Simulation summary

Q: What does SCAN give for D022 TaPd3 (I4/mmm)?
A: The E_f is -0.51 eV atom⁻¹.
In the lab, it shows a formation enthalpy of -144.4 kJ/mol (direct synthesis calorimetry at 1473 K).

Q: What does MEAM (force field) give for B2 PdAl ([110]–[001] shear strain: +3.38%) (remark: without LO-TO splitting)?
A: The highest phonon wavenumber at q = 0 (without LO–TO splitting) is 278 1/cm.

Q: What does GGA-PBEsol give for Pb4CdTe5 (I4/m)?
A: The E_f is -0.34 eV atom⁻¹.

Task: estimate the r²SCAN+rVV10 result for K2CaCdP2 (P-4m2) (remark: doubtful).
Answer: hole eff. mass (directional harmonic avg.) 0.948 m₀

Task: estimate the HISS result for RbCd2BO3BrCl (R3).
Answer: calculated electronic band gap 4.98 eV

Task: estimate the HSE06 hybrid DFT result for Ga2AlAs3 (P3m1) ((0001)-plane biaxial strain: +3.6%).
Answer: lowest optical phonon frequency at Γ (imaginary shown as negative) 41.04 1/cm

Q: What does PET-MAD-S 1.6 (machine-learned potential) give for Sr2N2F (C2/c) (remark: without LO-TO splitting)?
A: The highest phonon wavenumber at q = 0 (without LO–TO splitting) is 1188 1/cm.

Q: What does r2SCAN meta-GGA give for Zr2CoNi (P21/m) ((001)-plane biaxial strain: +1%)?
A: The cell parameter a is 5.278 Å, the lattice parameter b is 4.074 Å, the unit cell dimension c is 6.435 Å, the crystallographic density Dx is 7.622 g/cm3, the average distance from each atom to its closest neighbor is 2.638 Å and the shortest Co–neighbor distance in the first coordination shell is 2.630 Å.

Q: What does HSE06 hybrid DFT give for Sn6STe5 (P-3m1)?
A: The cell volume per atom is 30.7 A^3/atom.

Q: What does LDA+SOC give for Zr3TaC (Pm-3m)?
A: The lowest optical phonon frequency at Γ (imaginary shown as negative) is 123.3 1/cm.

Task: estimate the HSE06+D3(BJ) result for CTe2 (R-3c).
Answer: calculated smallest valence-to-conduction band gap at the same k-point 1.367 eV

Task: estimate the mBJ result for CuAgCdSnS4 (I-4).
Answer: electron effective mass m* 0.19 m₀

Task: estimate the r2SCAN meta-GGA result for ordered MgS0.6Te0.4 (I-4m2) (remark: without LO-TO splitting).
Answer: highest phonon wavenumber at q = 0 (without LO–TO splitting) 357 1/cm

Q: What does HISS give for rutile NbO2 (P42/mnm)?
A: The calculated electronic band gap is 0.00 eV.
Experiment gives NbO2 (I41/a) a band gap of 0.88 eV.

Task: estimate the vdW-DF3-opt2 result for HfZrNbTe6 (P3m1) ((0001)-plane biaxial strain: +1.6%).
Answer: DOS near EF (about ±0.2 eV) 0.496 states/eV per atom

Q: What does PET-OMAD-S (machine-learned potential) give for Ti6In2N (Fm-3m)?
A: The lowest optical phonon frequency at Γ (imaginary shown as negative) is 103.1 1/cm.

Task: estimate the r2SCAN meta-GGA result for Zr2V3Al (R-3m) (remark: doubtful).
Answer: intraband plasma frequency ωp (isotropic average) 3.888 eV, ωp ∥ c 3.784 eV and ρ × λ parallel to the c axis 9.120 10⁻¹⁶ Ω m²

Task: estimate the PET-OMAD-S+D3(BJ) (machine-learned potential) result for BeCd3Se4 (P-43m).
Answer: E_f -0.52 eV atom⁻¹

Task: estimate the HSE06+BSE result for Zn2Ga3AlO8 (R-3m).
Answer: n at 589 nm including e–h interaction 1.919

Q: What does rVV10 give for Ti3S3Se2Te (R3) (+1.2% uniaxial deformation along [0001]) (remark: without LO-TO splitting)?
A: The highest phonon wavenumber at q = 0 (without LO–TO splitting) is 339 1/cm.

Task: estimate the r2SCAN meta-GGA result for Os2Se5 (C2/m).
Answer: lowest optical phonon frequency at Γ (imaginary shown as negative) 38.03 1/cm

Task: estimate the r²SCAN+rVV10 result for Pt3Si (Pm-3m).
Answer: cell volume per atom 14.5 A^3/atom

Task: estimate the rev-vdW-DF2 result for YCu3Ge (P4mm).
Answer: DOS near EF (about ±0.2 eV) 0.494 states/eV per atom

Task: estimate the r²SCAN+D3(BJ) result for tetragonal H4NBr (-0.75% uniaxial deformation along [100]).
Answer: cell volume per atom 10.8 A^3/atom
Experiment gives unstrained H4NBr (P4/nmm) a volume of 11.70 Å³/atom (diffraction).

Q: What does r2SCAN meta-GGA give for ordered Zn0.5Hg0.5O (C2/c) ((001)-plane biaxial strain: -4.5%)?
A: The cell parameter a is 12.03 Å, the lattice parameter b is 3.001 Å, the unit cell dimension c is 5.831 Å, the crystallographic density Dx is 9.659 g/cm3, the average distance from each atom to its closest neighbor is 2.018 Å and the shortest Hg–neighbor distance in the first coordination shell is 2.011 Å.

Task: estimate the GGA-PBEsol result for Ruddlesden–Popper Sr4Ti3O10 ((110)-plane biaxial strain: -1.6%) (remark: without LO-TO splitting).
Answer: highest phonon wavenumber at q = 0 (without LO–TO splitting) 776 1/cm

Q: What does revTPSS give for Mg3HfTi2Ir3Ga3 (Imm2) (remark: doubtful: it includes the strain energy of another functional's geometry)?
A: The ΔH_mix relative to MgTiIrGa (F-43m) and MgHfIrGa (F-43m) is 0.902 meV atom⁻¹.

Q: What does rev-vdW-DF2 give for L12 Al3Y?
A: The DOS near EF (about ±0.2 eV) is 0.318 states/eV per atom and the mean magnitude of the group velocity on the Fermi surface is 7.693 10⁵ m/s.

Task: estimate the r2SCAN meta-GGA result for In4Al3NP6 (R3m) (at the lattice parameters of Ga4Al3NP6).
Answer: lowest optical phonon frequency at Γ (imaginary shown as negative) 10.73 1/cm

Task: estimate the optB88-vdW result for ZrTaHf2 (Fm-3m).
Answer: calculated electronic band gap 0.00 eV

Task: estimate the GGA-PBEsol result for MnFePt (Imm2) (remark: not the ground state).
Answer: DOS near EF (about ±0.2 eV) 1.262 states/eV per atom, mean magnitude of the group velocity on the Fermi surface 2.802 10⁵ m/s, spin polarization P close to the Fermi level 19.38 %, Voigt–Reuss–Hill shear modulus 65.97 GPa, aggregate Young's modulus Y (VRH) 167.3 GPa and highest spin magnetic moment among all atomic sites 2.954 μ_B

Q: What does r2SCAN meta-GGA give for RbLiCdO2 (P3m1)?
A: The cell volume per atom is 15.5 A^3/atom.